Computed values

Formula & Symmetry & Case & Theory & Cell volume per atom [A^3/atom] & experiment \\
\hline
wurtzite SeZn & - & under 2 GPa & DFT-LDA & 21.6 & SeZn (P63mc) at ambient pressure: volume 22.39 Å³/atom (diffraction) \\
intermetallic LaBi₂ & Cmce, orthorhombic & - & LAK & 35.9 & - \\
ordered Sn₀.₁Si₀.₄Ge₀.₅ & R3m, rhombohedral & biaxial ε_∥ = -1.5%, (101̄0) plane & GFN1-xTB (tight binding) & 23.6 & - \\
O₂Si & Pccn, orthorhombic & biaxial ε_∥ = +0.8%, (100) plane & non-SCC DFTB (tight binding) & 13.1 & unstrained O2Si (P3221): volume 13.03 Å³/atom (diffraction) \\
Al4Sb3P & P-43m & - & DFT (PBEsol) & 26.7 & - \\
TaCoNiSi2 & I-4m2 & - & DFT (PBEsol) & 12.5 & - \\
intermetallic BaLaBi & I4/mmm, tetragonal & - & DFT (PBE) & 40.4 & - \\
ordered Sn₀.₂Si₀.₃Ge₀.₅ & I4̄m2, tetragonal & - & LAK & 25.2 & - \\
Sc₄AlInN₆ (scandium aluminum indium nitride) & Pm, monoclinic & - & DFT (PBEsol) & 10.9 & - \\
TaWGe₂ (tantalum tungsten germanide) & P4/mmm, tetragonal & - & DFT (PBEsol) & 17.1 & - \\
intermetallic CuW₃ & Fm3̄m, cubic & - & MACE-MPA-0 (machine-learned potential) & 15.3 & - \\
AlBGaN₃ & P3m1, trigonal & - & DFT (PBEsol) & 9.3 & - \\
C₃Si & Imm2, orthorhombic & - & GFN1-xTB (tight binding) & 8.4 & - \\
In₈SSe₆Te & P3m1, trigonal & - & rVV10 & 31.2 & - \\
Ba₂NbTiO₆ (barium niobium titanium oxide) & P4/mmm, tetragonal & - & DFT (r2SCAN) & 13.3 & - \\
CoGeNi₂Si₂ & Pmm2, orthorhombic & under 4 GPa & PET-OMAD-S (machine-learned potential) & 11.4 & - \\
AgO₆SbSn₂ & R3, rhombohedral & - & DFT (PBE) & 14.9 & - \\
ordered Hf₀.₅Ti₀.₅O₂ & Cm, monoclinic & - & DFT (PBEsol) & 13.2 & - \\
Sr₂HfTiO₆ (strontium hafnium titanium oxide) & Amm2, orthorhombic & - & DFT (PBEsol) & 13.0 & - \\
LaScO₃ (lanthanum scandium oxide) & I4/mcm, tetragonal & under 2.5 GPa & SevenNet-0+D3(BJ) (machine-learned potential) & 12.9 & LaScO3 (Pnma) at ambient pressure: volume 13.31 Å³/atom (diffraction) \\
cubic perovskite O₃SrTi & - & - & PET-MAD-S 1.6 (machine-learned potential) & 11.9 & volume 11.85 Å³/atom (diffraction) \\
ZrMo₃Te₈ (zirconium molybdenum telluride) & Pm, monoclinic & -1.2% [001] uniaxial strain & rVV10 & 27.1 & - \\
GaSb (gallium antimonide) & - & - & DFT-LDA & 27.7 & - \\
InGaS₃ (indium gallium sulfide) & P6₃/mmc, hexagonal & - & DFT (PBE) & 21.8 & - \\